First-principles data

| Formula | Space group | System | Method | Remark | Result | measured |
|---|---|---|---|---|---|---|
| Fe2PtNi5 | No. 65 | - | WC | - | computed band gap 0.00 eV | - |
| CsMgBi | No. 129 | - | revTPSS | - | direction-averaged hole mass mh (harmonic mean) 0.405 m₀ | - |
| Ca4FeWO8 | No. 65 | - | PBE+U | - | heat of formation -2.75 eV atom⁻¹ | - |
| Cu2ZnHfO4 | No. 164 | - | vdW-DF | doubtful: it includes the strain energy of another functional's geometry | heat of formation -1.67 eV atom⁻¹ | - |
| HfSnO4 | R-3m | at 5 GPa | PBEsol | - | softest optical mode frequency at q = 0 (negative if unstable) 116.3 cm⁻¹; average high-frequency dielectric constant 5.340; polarization-averaged long-wavelength refractive index 2.311; optical birefringence (extraordinary minus ordinary) -0.051 | - |
| C15 NbCr2 | No. 227 | (001) in-plane biaxial strain of +1.2% | PBEsol | - | density 8.009 g cm⁻³; ⟨dNN⟩ 2.555 angstrom; smallest first-neighbour distance of niobium 2.817 angstrom; distance from niobium to the furthest atom in its first coordination sphere 2.982 angstrom; out-of-plane strain normal to (001) -1.575 % | unstrained NbCr2 (Fd-3m): density = 7.7 g/cm³ |
| Ti2NbN3 | P-3m1 | - | PW91 | - | density of states N(E) averaged over approximately EF ± 0.2 eV 0.461 states/eV per atom | - |
| CdMg4S5 | R3m | - | PBEsol | - | cell volume per atom 23.0 Å^3/atom | - |
| BaCo2Bi2O8 | No. 148 | - | PBE+U | - | heat of formation -1.52 eV atom⁻¹ | - |
| Ta3NbCN3 | Cm | at 12 GPa | PBEsol | - | cell volume per atom 12.4 Å^3/atom | - |
| ordered In0.5Ga0.5S0.5Se0.5 | No. 156 | +3% biaxial strain in (0001), no Poisson relaxation | PBE+D3(BJ) | - | ⟨dNN⟩ 2.534 angstrom; smallest first-neighbour distance of selenium 2.529 angstrom; distance from selenium to the furthest atom in its first coordination sphere 2.638 angstrom | - |
| ordered AgGa1.75Al0.25 | No. 38 | - | PBEsol | doubtful | c 12.57 angstrom | - |
| EuRh9Ge4 | No. 140 | - | PBE+U | - | heat of formation -0.41 eV atom⁻¹ | - |
| LaYLu2O6 | No. 6 | - | revPBE | - | direction-averaged hole mass mh (harmonic mean) 1.110 m₀ | - |
| NbSSe | No. 164 | - | PBE+D3(BJ) | - | heat of formation -1.03 eV atom⁻¹ | - |
| L12 AuAg3 | - | - | revPBE+D3(BJ) | doubtful: it includes the strain energy of another functional's geometry | E − E(R-3m) -20.36 meV atom⁻¹ | - |
| ordered Hf0.5Zr0.5N | No. 187 | (0001) in-plane biaxial strain of +2.4% | LDA | - | density of states N(E) averaged over approximately EF ± 0.2 eV 0.253 states/eV per atom; strain energy per atom 25.45 meV atom⁻¹; half-trace of the in-plane stress tensor (compression negative) 14.55 GPa | - |
| HfTiW2Si4 | Pmm2 | - | r2SCAN | - | cell volume per atom 15.5 Å^3/atom | - |
| GaBNAs | No. 187 | - | PBEsol+D3(BJ) | doubtful: it relaxed to a cell whose proportions differ from the given one's by over 8% | cell volume per atom 16.3 Å^3/atom | - |
| CoNiSi4 | No. 12 | (001) in-plane biaxial strain of +0.75% | SevenNet-l3i5 (machine-learned potential) | - | cell volume per atom 13.0 Å^3/atom | - |
| TiWSi4 | Amm2 | - | MS2 | - | density of states N(E) averaged over approximately EF ± 0.2 eV 0.538 states/eV per atom | - |
| Bi2FeAlO6 | R-3 | - | PBE | - | a 5.581 angstrom; c 13.31 angstrom; density 8.283 g cm⁻³; ⟨dNN⟩ 2.041 angstrom; smallest first-neighbour distance of oxygen 1.936 angstrom; distance from oxygen to the furthest atom in its first coordination sphere 2.065 angstrom | - |
| hexagonal indium mononitride | - | - | GFN1-xTB (tight binding) | - | Hill-averaged shear modulus GH 28.51 GPa; polycrystalline Young's modulus (Hill) 76.11 GPa; single-crystal elastic constant C11 118.5 GPa; single-crystal elastic constant C12 56.90 GPa; single-crystal elastic constant C13 52.31 GPa; single-crystal elastic constant C33 130.5 GPa | C12 = 104 GPa (wurtzite, 300 K); InN (P63mc): C11 = 225 GPa (film, grazing-incidence inelastic x-ray scattering), C13 = 108 GPa (film, grazing-incidence inelastic x-ray scattering), C33 = 265 GPa (film, grazing-incidence inelastic x-ray scattering) |
| ZrTi3O8 | C222 | - | r2SCAN | - | conduction-band effective mass 0.71 m₀ | - |